Calculated properties

At the r²SCAN level, cubic USn3 [Pm-3m] shows a lowest volume plasmon energy Ep of 14.07 eV. At the r²SCAN with HSE06 band edges level, a tungsten self-interstitial in monoclinic tungstic oxide [P2_1/c] (at the defect's most favorable μ limit) (remark: further charges may be stable) shows an E_f(q = 0, EF = E_VBM) of 2.54 eV. At the r²SCAN level, orthorhombic Ti2NbIr [Ama2] shows an Ir quadrupolar coupling constant CQ (absolute value) of 57.6 MHz and a highest NQR transition frequency for Ir of 32.6 MHz. According to r²SCAN with HSE06 band edges, a thulium atom occupying a lithium lattice site in monoclinic Li5TaO5 [C2/m] (4i, frac. coords. 0.29 0 0.15, growth conditions minimizing the defect's E_form) (remark: further charges may be stable) has a formation energy (EF = Eg/2) of -0.80 eV. According to HSE06 + SOC, hole carriers in monoclinic C4H14Li2O12P4 [C2/c] has a peak relaxation-time-normalized power factor at 300 K of 12 ×10¹⁰ W/(m K² s), a peak relaxation-time-normalized power factor at 600 K of 13 ×10¹⁰ W/(m K² s) and a peak relaxation-time-normalized power factor at 900 K of 13 ×10¹⁰ W/(m K² s). According to r²SCAN + SOC, trigonal KCaMoCl6 [P-31c] has an orbital magnetic moment of chlorine with spins along c of 0.002 μ_B and a Cl orbital moment for magnetization along [1 −1 0] of 0.002 μ_B. At the r²SCAN level, tetragonal SrIrZn3 [P4/nmm] shows an Ir quadrupolar coupling constant CQ (absolute value) of 226 MHz and a highest NQR transition frequency for Ir of 113 MHz. According to r²SCAN + SOC, trigonal Gd2TeS2 [P-3m1] has an anisotropy constant K of 0.077 MJ/m³ and an E_MAE of 0.032 meV per magnetic atom. At the HSE06 level, trigonal LiBaHgF6 [P312] shows a theoretical electronic band gap of 0.69 eV. At the r²SCAN + SOC level, tetragonal Ta5FeRu4 [P4/mmm] shows an anisotropy constant K of 0.69 MJ/m³ and an E_MAE of 0.67 meV per magnetic atom. Measurements on LiI (Fm-3m) find a highest zone-centre phonon of 144 cm⁻¹ (film, far-infrared transmission). According to r²SCAN+D4, cubic LiI (lithium iodide) [Fm-3m] (remark: without LO-TO splitting) has a maximum zone-center phonon frequency (no LO-TO splitting) of 134 cm⁻¹. At the r²SCAN level, Au-197 Moessbauer spectrometry of orthorhombic BaMgAg2Au [Imm2] shows a gold quadrupole splitting Δ of -2.10 mm/s, a principal EFG component Vzz at the Au site of -19.3 ×10²¹ V/m² and a ηQ(Au) of 0.38. According to r²SCAN, a randomly mixed alloy of NbFexRh1−xP (x = 0.25) [Pnma] has a mean magnitude of ms(Fe) inside atomic spheres of 1.56 μ_B. At the r²SCAN level, Au-197 Moessbauer spectrometry of tetragonal Y2AuZn3Al4 [P-4m2] shows a gold quadrupole splitting Δ of -1.37 mm/s, a principal EFG component Vzz at the Au site of -12.9 ×10²¹ V/m² and a ηQ(Au) of 0.00. At the HSE06 + SOC level, hole carriers in orthorhombic ordered Na0.5Li1.5Si3 [Pnma] shows a Seebeck coefficient (1e+21 cm⁻³ doping, 300 K) of 19 uV/K. According to r²SCAN with HSE06 band edges, Cl on O's site in Ca2Pt3O8 [R-3m] (site 6c at 0 0 0.1) (remark: further charges may be stable) has a PL band width W(300 K) for electron capture by the +1 state of 0.50 eV. According to r²SCAN + SOC, tetragonal CsRb2MnBr5 [I4/mcm] has an orbital magnetic moment of manganese with spins along c of 0.012 μ_B and an orbital moment of Mn for a-axis magnetisation of 0.014 μ_B. According to r²SCAN, Au-197 Moessbauer spectrometry of tetragonal YAuO [P4/nmm] has a gold quadrupole splitting Δ of 1.63 mm/s, a principal EFG component Vzz at the Au site of 15.3 ×10²¹ V/m² and a ηQ(Au) of 0.00. According to r²SCAN shifted to the HSE06 gap, NaU3O5S3 [P-62m] has a direct contribution to the absorption coefficient at 589 nm of 4.7 per μm. At the r²SCAN + SOC level, orthorhombic Mn4NiPt5 [Pmmm] shows an orbital magnetic moment of nickel with spins along c of 0.027 μ_B. According to r²SCAN + SOC, 2H-WS2 [P63/mmc] (remark: The undoped crystal's own electrons and holes change the coefficient by 10 μV/K or more up to 10¹⁸ per cm³ at 900 K, and the second set's often at heavier doping and lower temperature too. Those values hang on the gap, and on giving electrons and holes the same relaxation time. r2SCAN usually makes a gap too narrow. HSE06 gives these bands a gap of 1.60 eV) has a S (undoped, 600 K) of -107 uV/K. At the r²SCAN+U level, cubic Ba4MnSb3O12 [Im-3m] (at T = 600 K) shows a frequency ω at which the normalized cumulative κL of 100 nm grains reaches 50% of 69 cm⁻¹ and a frequency ω at which the normalized cumulative κL of 100 nm grains reaches 90% of 274 cm⁻¹. According to r²SCAN + SOC, Cr6GaAl [Pm-3] has an anisotropy constant K of 0.35 MJ/m³ and an E_MAE of 0.042 meV per magnetic atom. At the r²SCAN + SOC level, n-type carriers in orthorhombic BaBi2O5 [Cmcm] (remark: The undoped crystal's own electrons and holes change the coefficient by 10 μV/K or more up to 10²⁰ per cm³ at 300 K, up to 10²⁰ at 600 K and up to 10²¹ at 900 K, and the second set's often at heavier doping and lower temperature too. Those values hang on the overlap, and on giving electrons and holes the same relaxation time. r2SCAN can close a real gap. HSE06 gives these bands no gap) shows a Seebeck coefficient (1e+18 cm⁻³ doping, 900 K) of -8 uV/K. According to r²SCAN, trigonal CsPtTeO6 [P312] has a magnon bandwidth W of 16 meV. At the r²SCAN level, orthorhombic iridium monosilicide shows a principal EFG component Vzz at the Ir site of 26.2 ×10²¹ V/m², a ηQ(Ir) of 0.15, an Ir quadrupolar coupling constant CQ (absolute value) of 517 MHz, a highest NQR transition frequency for Ir of 260 MHz and a ηQ(Si) of 0.18. According to r²SCAN + SOC, YFe6Si6 [P6/mmm] has an orbital magnetic moment of iron with spins along c of 0.047 μ_B and an orbital moment of Fe for a-axis magnetisation of 0.047 μ_B. According to r²SCAN+rVV10, the cubic ThN(100)/cubic MgAl2O4(100) interface has an interface dipole barrier of -0.58 eV. At the r²SCAN+rVV10 with HSE06 band edges level, orthorhombic GeAsSe(001) covered by orthorhombic BiVO4(010) (remark: this method missed its lab check) shows a conduction-band edge of BiVO4 above that of GeAsSe of -0.50 eV. At the r²SCAN+rVV10 level, anti-anatase-type Mo2N(101) with a TiN(001) overlayer shows a wetting angle θ of 57 °. According to r²SCAN, a PtSn4/SiGe(110) stack has a specific interface energy γi of 0.56 J/m^2. At the r²SCAN level, Au-197 Moessbauer spectrometry of tetragonal TaAu2Zn [P4/mmm] shows a gold quadrupole splitting Δ of -0.24 mm/s, a principal EFG component Vzz at the Au site of -2.29 ×10²¹ V/m² and a ηQ(Au) of 0.00.